We ran G0W0 with spin-orbit coupling on Na3NbO6Sr2 (space group Fddd, orthorhombic) and found that its calculated band gap is 5.98 eV.

When Ba5Bi2O2 (space group Pnma) is calculated with hybrid DFT (HSE06), the calculated band gap is 1.49 eV.

We ran hybrid DFT (HSE06) on CaGa4O7 (space group C2/c, monoclinic) and found that its energy of formation is -2.19 eV per atom.

When Al2HgLi2S5 (100) (space group C2, monoclinic) is calculated with DFT (r2SCAN), the surface energy is 0.49 J/m².

We ran r2SCAN+rVV10 on Ac2MgN4Si (space group Pnma, orthorhombic) and found that its net moment is 0.00 μB per atom.

We ran DFT (r2SCAN) on BiF3In2O3 (space group P2_1/c, monoclinic) and found that its volume is 13.4 Å³ per atom.

When CaNiO3 (space group Pnma) is calculated with DFT (r2SCAN), the density is 4.84 g/cm³, the energy above competing phases is 100 meV/atom and the cohesive energy is 4.86 eV/atom.

When NbO5Sb (space group Cc, monoclinic) is calculated with DFT (r2SCAN), the energy of formation is -2.04 eV per atom.

When Na2Sr3LaCuZn4Si5 (space group P63mc) is calculated with r2SCAN+rVV10, the density is 4.24 g/cm³, the energy above competing phases is 38 meV/atom, the cohesive energy is 3.39 eV/atom and the states at Fermi level is 0.24 per eV per atom.

When KNbSi3O9 (space group P-6c2) is calculated with DFT (r2SCAN), the net moment is 0.00 μB per atom.

When Pd3Rb2S4 (space group Fmmm, orthorhombic) is calculated with r2SCANh, the net moment is 0.00 μB per atom.

When Nb7O32SiSnV7 (space group P1, triclinic) is calculated with r2SCAN+U, the volume is 10.7 Å³ per atom.

We ran DFT (r2SCAN) on gallium(II) sulfide (space group Pnnm, orthorhombic) and found that its volume is 22.8 Å³ per atom. As measured, GaS (P63/mmc) has a volume of 21.57 Å³/atom (diffraction).

When BeGeHf (space group P6_3/mmc, hexagonal) is calculated with DFT (r2SCAN), the shear modulus is 112 GPa and the Young's modulus is 268 GPa.

When Ag2ZnSnTe4 (space group I-42m) is calculated with r2SCAN+rVV10, the density is 5.97 g/cm³, the energy above competing phases is 35 meV/atom, the cohesive energy is 2.88 eV/atom and the states at Fermi level is 0.01 per eV per atom.

When TlAsO2 (space group Pbcm) is calculated with the study of doping limits (r2SCAN+rVV10, against HSE06's band edges), the n-type doping limit below the conduction-band bottom is 1.09 eV.

We ran DFT (r2SCAN) on V_Cu⁰ in Al6Cu7Rh (space group R-3m, rhombohedral) and found that its change of the net moment by a vacancy is 0.00 μB.

When lanthanum dioxymonocyanamide (space group P-3m1, trigonal) is calculated with r2SCAN+rVV10, the net moment is 0.00 μB per atom.

We ran r2SCAN+rVV10 on CsTi3Bi3 (space group C2/m) (remark: the magnetic order is undecided) and found that its net moment is 0.00 μB per atom.

We ran DFT (r2SCAN) on Ba4CuSi19Zn3 (11-20) (space group R3c, rhombohedral) and found that its surface energy is 0.95 J/m².

When CsLaO6Ti2 (space group P4/mmm, tetragonal) is calculated with DFT (r2SCAN), the shear modulus is 42 GPa and the Young's modulus is 108 GPa.

When H_i in scheelite-type barium tungstate (space group I4_1/a, tetragonal) is calculated with the study of a defect (r2SCAN, against HSE06's band edges), the defect's formation energy in mid-gap, under the growth that favours it is 1.21 eV.

When AuClO12Ti6 (space group C2/c, monoclinic) is calculated with hybrid DFT (HSE06), the volume is 19.0 Å³ per atom.

When CuTe (space group R-3m) is calculated with DFT (r2SCAN), the density is 6.63 g/cm³, the energy above competing phases is 77 meV/atom, the cohesive energy is 3.10 eV/atom and the states at Fermi level is 0.63 per eV per atom. When CuTe (Pmmn) is measured, the cohesive energy is 578 kJ/mol (heats of formation). When CuTe (orthorhombic, Pmmn) is measured, the density is 7.09 g/cm³ (298 K).